infinite-layer SrCuO2 (space group P4/mmm), -0.75% uniaxial strain along [001] by PBEsol → calculated band gap 0.00 eV [experiment: unstrained SrCuO2 (phase not stated): optical gap 1.8 eV]
triclinic ordered CuGa2S3I0.5Br0.5 (space group P1), under 3 GPa pressure by TASK → calculated band gap 1.82 eV
cubic Ca6Tl2O (space group Fm-3m) by HSE06 → calculated band gap 0.00 eV
HfNbF6 (space group Fm-3m), +1% biaxial strain in the (111) plane by LAK → calculated band gap 0.00 eV
SrAg2GeS2Se2 (space group P1), -1% biaxial strain in the (010) plane by HSE06 → calculated band gap 1.20 eV
hexagonal Co4PtNi (space group P-6m2) by r²SCAN+rVV10 → calculated band gap 0.00 eV
Mn2AlB2 MAB phase (space group Cmmm), +1.2% biaxial strain in the (100) plane by HSE06 → calculated band gap 0.00 eV [experiment: unstrained Mn2AlB2 (Cmmm): band gap 0 eV (metallic, no gap)]
LiTiRhSn (space group F-43m) by PBEsol → calculated band gap 1.04 eV
delafossite copper(I) gallium oxide (space group R-3m), uniaxially strained by +0.75% along [11-20] by TASK → calculated band gap 1.77 eV [experiment: unstrained CuGaO2 (R-3m): band gap 2.55 eV (powder, optical absorption)]
cubic MnCu3Te4 (space group P-43m) by HSE06 → calculated band gap 0.00 eV
rhombohedral Lu3BiO6 (space group R-3) by HSE06 → calculated band gap 3.80 eV
InS (space group Pnnm), +0.5% uniaxial strain along [001] by WC → calculated band gap 1.62 eV [experiment: unstrained InS (orthorhombic, Pnnm): band gap 2.07 eV (4.2 K)]
cubic K3SF (space group Pm-3m) by HSE06 → calculated band gap 3.41 eV
hexagonal ordered Ta0.5Nb0.5Pd3 (space group P-6m2), biaxially strained by +1% in the (11-20) plane by HSEsol+SOC → calculated band gap 0.00 eV
monoclinic V2ReS6 (space group Cm), uniaxially strained by -0.75% along [010] by rVV10 → calculated band gap 0.00 eV
In5AlAs4Sb2 (space group Pmm2) by HSE06 → calculated band gap 0.27 eV
orthorhombic In2BSbAs2 (space group Imm2), uniaxially strained by +1% along [100] by HSE06 → calculated band gap 0.00 eV
Co4RhNiAl6 (space group Imm2) by HSE12s → calculated band gap 0.00 eV
Ca2GaSe4 (space group P21/c) by DD-r²SCANH → calculated band gap 2.28 eV
rhombohedral CsBrF6 (caesium hexafluorobromate) (space group R-3m), uniaxially strained by +3% along [0001] by HSE06 → calculated band gap 5.25 eV
ilmenite-type zinc metatitanate (space group R-3) by LDA → calculated band gap 3.02 eV [experiment: band gap 3.1 eV]
tetragonal Li10SiP2Se12 (space group P42mc), uniaxially strained by +1% along [100] by LDA → calculated band gap 1.34 eV
monoclinic Ag3P11 (space group Cm), biaxially strained by -2% in the (100) plane by PBEsol → calculated band gap 0.52 eV
tetragonal LaCuOSe (lanthanum copper oxyselenide) (space group P4/nmm) by SCAN+rVV10 → calculated band gap 1.84 eV [experiment: band gap 2.8 eV (ZrCuSiAs type)]
tetragonal Mn2SiSe4 (space group I-42m) by HSE06 → calculated band gap 2.86 eV
InGa3Te2Se2 (space group Cm), -3% uniaxial strain along [010] by HSE06+D3 → calculated band gap 1.11 eV
orthorhombic Zr6AlCrO2 (space group Amm2), under 4 GPa pressure by WC → calculated band gap 0.00 eV
trigonal ordered InP0.5As0.375Sb0.125 (space group P3m1) by TASK (remark: doubtful: so small a gap may close between the k-points) → calculated band gap 0.09 eV
orthorhombic SrPbPBr (space group Pmm2) by evGW0@r²SCAN → calculated band gap 1.30 eV
trigonal WTiMoS6 (space group P3m1) by rVV10 → calculated band gap 0.00 eV
CrSBr (space group Pmmn) by HSE06 → calculated band gap 1.63 eV [experiment: band gap 1.5 eV (approximate)]
orthorhombic Rb2NiBrCl2I (space group Amm2) by M08-SO → calculated band gap 5.55 eV